Computed values

Compound & Symmetry & experiment & Theory & Remark & Result \\
\hline
Hg6Se5Te & P3m1 & - & PBE & - & GH 12.95 GPa; Young's modulus (Voigt–Reuss–Hill average) 35.09 GPa; elastic stiffness c11 58.45 GPa; elastic stiffness c12 34.97 GPa; elastic stiffness c13 26.64 GPa; elastic stiffness c33 69.49 GPa \\
NbW2MoSi8 & P2/m & - & PET-MAD-S 1.6 (machine-learned potential) & - & GH 164.2 GPa; Young's modulus (Voigt–Reuss–Hill average) 380.9 GPa; polycrystalline Poisson's ratio ν (Hill average) 0.160; longitudinal sound velocity vl (polycrystalline) 7.140 km/s; polycrystalline shear wave velocity 4.542 km/s; ΘD (elastic) 623.1 K \\
HoB2 & P6/mmm & - & MACE-MPA-0 (machine-learned potential) & - & GH 150.9 GPa; Young's modulus (Voigt–Reuss–Hill average) 351.1 GPa; elastic stiffness c11 396.5 GPa; elastic stiffness c12 44.39 GPa; elastic stiffness c13 78.91 GPa; elastic stiffness c33 368.0 GPa \\
ZrAgSiAs & P4/nmm & - & SevenNet-l3i5 (machine-learned potential) & - & GH 36.47 GPa; Young's modulus (Voigt–Reuss–Hill average) 98.42 GPa; elastic stiffness c11 151.2 GPa; elastic stiffness c12 112.8 GPa; elastic stiffness c13 77.62 GPa; elastic stiffness c33 147.8 GPa \\
RuPd2Co3Si3 & Amm2 & - & PET-OMat-S (machine-learned potential) & - & GH 77.25 GPa; Young's modulus (Voigt–Reuss–Hill average) 205.4 GPa; polycrystalline Poisson's ratio ν (Hill average) 0.330; longitudinal sound velocity vl (polycrystalline) 5.984 km/s; polycrystalline shear wave velocity 3.018 km/s; ΘD (elastic) 434.0 K \\
Ba2PbSnO6 & P4/mmm & - & SevenNet-l3i5 (machine-learned potential) & - & GH 71.58 GPa; Young's modulus (Voigt–Reuss–Hill average) 178.0 GPa; elastic stiffness c11 222.1 GPa; elastic stiffness c12 62.67 GPa; elastic stiffness c13 62.95 GPa; elastic stiffness c33 220.5 GPa \\
CrTiCN & Cm & - & PET-OMat-S (machine-learned potential) & - & GH 101.3 GPa; Young's modulus (Voigt–Reuss–Hill average) 263.4 GPa; polycrystalline Poisson's ratio ν (Hill average) 0.299; longitudinal sound velocity vl (polycrystalline) 7.981 km/s; polycrystalline shear wave velocity 4.273 km/s; ΘD (elastic) 672.9 K \\
Te2MoO9 & Cmmm & - & PET-OMAD-S (machine-learned potential) & - & GH 89.45 GPa; Young's modulus (Voigt–Reuss–Hill average) 218.3 GPa \\
In6P5As & Pmm2 & - & PET-OMat-S (machine-learned potential) & - & GH 30.41 GPa; Young's modulus (Voigt–Reuss–Hill average) 77.27 GPa \\
wurtzite InN & P63mc & C12 104 GPa (wurtzite, 300 K); InN (P63mc): C11 225 GPa (film, grazing-incidence inelastic x-ray scattering), C13 108 GPa (film, grazing-incidence inelastic x-ray scattering), C33 265 GPa (film, grazing-incidence inelastic x-ray scattering) & PBE & doubtful & GH 51.41 GPa; Young's modulus (Voigt–Reuss–Hill average) 135.2 GPa; elastic stiffness c11 197.4 GPa; elastic stiffness c12 95.08 GPa; elastic stiffness c13 76.25 GPa; elastic stiffness c33 206.3 GPa \\
SnZr2O6 & C2 & - & rigid-ion Morse (force field) & doubtful & GH 7.90 GPa; Young's modulus (Voigt–Reuss–Hill average) 22.89 GPa; polycrystalline Poisson's ratio ν (Hill average) 0.449; longitudinal sound velocity vl (polycrystalline) 5.578 km/s; polycrystalline shear wave velocity 1.690 km/s; ΘD (elastic) 192.3 K \\
Bi2Te3 & R-3m & shear modulus 18 GPa (polycrystal, 300 K, resonant ultrasound), Young's modulus 47 GPa (polycrystal, 300 K, resonant ultrasound), C11 68.47 GPa (single crystal, 300 K), C12 21.8 GPa (280 K, ultrasound), C13 27.04 GPa (single crystal, 300 K) & PBE+D3(BJ) & - & GH 23.60 GPa; Young's modulus (Voigt–Reuss–Hill average) 58.75 GPa; elastic stiffness c11 75.05 GPa; elastic stiffness c12 18.29 GPa; elastic stiffness c13 27.61 GPa \\
diamond-cubic Ge & Fd-3m & shear modulus 55 GPa (polycrystal, 298 K), Young's modulus 141 GPa (single crystal), C11 128.5 GPa (cubic, 298 K), C44 67.3 GPa (diamond structure, elastic wave velocity), transverse speed of sound 3.207 km/s (cubic, 0 K), Debye temperature 374 K (compiled low-temperature limit) & WC & - & GH 45.29 GPa; Young's modulus (Voigt–Reuss–Hill average) 111.5 GPa; elastic stiffness c11 113.3 GPa; elastic stiffness c44 55.85 GPa; polycrystalline shear wave velocity 2.975 km/s; ΘD (elastic) 342.2 K \\
C2Si & P3m1 & - & GFN1-xTB (tight binding) & - & GH 155.7 GPa; Young's modulus (Voigt–Reuss–Hill average) 388.0 GPa; elastic stiffness c11 426.5 GPa; elastic stiffness c12 137.7 GPa; elastic stiffness c13 143.2 GPa; elastic stiffness c33 621.2 GPa \\
WMo3S8 & Pmm2 & - & PET-MAD-S 1.6+D3(BJ) (machine-learned potential) & - & GH 45.44 GPa; Young's modulus (Voigt–Reuss–Hill average) 110.0 GPa; polycrystalline Poisson's ratio ν (Hill average) 0.211 \\
Ta2ZrSi6 & C222 & - & MACE-MPA-0 (machine-learned potential) & - & GH 128.2 GPa; Young's modulus (Voigt–Reuss–Hill average) 319.2 GPa \\
ScAl3O6 & R3 & - & PBE & - & GH 113.8 GPa; Young's modulus (Voigt–Reuss–Hill average) 288.4 GPa; elastic stiffness c11 392.1 GPa; elastic stiffness c12 160.6 GPa; elastic stiffness c13 104.7 GPa \\
HfS2 & P63mc & - & PBE+D3(BJ) & - & GH 24.39 GPa; Young's modulus (Voigt–Reuss–Hill average) 60.77 GPa; elastic stiffness c11 144.2 GPa; elastic stiffness c12 28.33 GPa; elastic stiffness c13 9.85 GPa \\
MgSiN2 & P3m1 & MgSiN2 (Pna21): shear modulus 113 GPa (powder), Young's modulus 281 GPa (powder) & LDA & - & GH 84.18 GPa; Young's modulus (Voigt–Reuss–Hill average) 215.1 GPa; elastic stiffness c11 305.3 GPa; elastic stiffness c12 111.0 GPa; elastic stiffness c13 70.61 GPa \\
cubic Y2O3 & - & shear modulus 65 GPa, Young's modulus 176 GPa (polycrystal, compiled measured moduli), C11 223.6 GPa (single crystal, 295 K, Brillouin spectroscopy), C12 101 GPa (cubic, single crystal, 298 K), C44 67 GPa (cubic, single crystal, 298 K), Poisson's ratio 0.29 (ceramic, Raytran yttria) & MACE-MPA-0 (machine-learned potential) & - & GH 62.65 GPa; Young's modulus (Voigt–Reuss–Hill average) 163.0 GPa; elastic stiffness c11 210.0 GPa; elastic stiffness c12 100.0 GPa; elastic stiffness c44 68.34 GPa; polycrystalline Poisson's ratio ν (Hill average) 0.301 \\
Cs2TeCl6 & Fm-3m & - & MACE-MPA-0 (machine-learned potential) & - & GH 5.37 GPa; Young's modulus (Voigt–Reuss–Hill average) 13.23 GPa; elastic stiffness c11 16.13 GPa; elastic stiffness c12 4.30 GPa; elastic stiffness c44 5.03 GPa; polycrystalline Poisson's ratio ν (Hill average) 0.233 \\
LiAlTe2 & R-3m & - & PBE & - & GH 24.67 GPa; Young's modulus (Voigt–Reuss–Hill average) 60.42 GPa; elastic stiffness c11 89.41 GPa; elastic stiffness c12 23.88 GPa; elastic stiffness c13 14.48 GPa; elastic stiffness c33 55.59 GPa \\
2H-InAs & - & InAs (F-43m): shear modulus 28 GPa, Young's modulus 74 GPa & GFN1-xTB (tight binding) & - & GH 14.07 GPa; Young's modulus (Voigt–Reuss–Hill average) 38.78 GPa; elastic stiffness c11 72.19 GPa; elastic stiffness c12 45.87 GPa; elastic stiffness c13 37.82 GPa; elastic stiffness c33 90.81 GPa \\
TiFe2Co2Ni7 & P-4m2 & - & MACE-MPA-0 (machine-learned potential) & - & GH 101.0 GPa; Young's modulus (Voigt–Reuss–Hill average) 259.4 GPa; elastic stiffness c11 289.4 GPa; elastic stiffness c12 145.2 GPa; elastic stiffness c13 161.9 GPa; elastic stiffness c33 294.0 GPa \\